DFT results

When Cs3Cu3As2 (R-3m) is calculated with TM, the atomic volume is 29 A^3/atom. Measurements on K2SrTa2O7 (I4/mmm) at ambient pressure find a volume of 14.42 Å³/atom (diffraction). We ran PBEsol on Ruddlesden–Popper K2SrTa2O7 (under 12 GPa) and found that its atomic volume is 13 A^3/atom. We ran LDA on TiFeNiAl (F-43m, cubic) ((001) in-plane biaxial strain of +1.5%) and found that its atomic volume is 12 A^3/atom. When K2GeSnBi2 (P3m1) is calculated with HSE06, the atomic volume is 37 A^3/atom. When Ca2In3GaTe8 (Pm, monoclinic) is calculated with PBEsol, the atomic volume is 32 A^3/atom. We ran PET-OMat-S (machine-learned potential) on PdMn8 (I4/mmm, tetragonal) and found that its atomic volume is 12 A^3/atom. We ran r2SCAN on Ba6Cu2AuBi3 (Immm, orthorhombic) and found that its atomic volume is 36 A^3/atom. We ran LDA on CdI2-type HfSe2 and found that its atomic volume is 23 A^3/atom. As measured, Nb3Pt (Pm-3n) has a volume of 17.16 Å³/atom (diffraction). We ran LDA on Cr3Si-type Nb3Pt and found that its atomic volume is 17 A^3/atom. We ran LDA on Zn4S3Te (R3m) and found that its atomic volume is 21 A^3/atom. When Al3AsSb2 (I-4m2, tetragonal) ((001) in-plane biaxial strain of -3.6%) is calculated with TPSS, the atomic volume is 26 A^3/atom. When NbPt2 (Immm) is measured, the volume is 15.60 Å³/atom (diffraction). We ran r2SCAN on NbPt2 (Cmcm, orthorhombic) and found that its atomic volume is 16 A^3/atom.